How well do first-principles methods describe sulvanite-type Cu3VTe4 (P-43m)?

Lattice constant a
- calculated, PBEsol: 5.801 Å
- calculated, r2SCAN: 5.906 Å
- expt.: 5.859 Å (powder)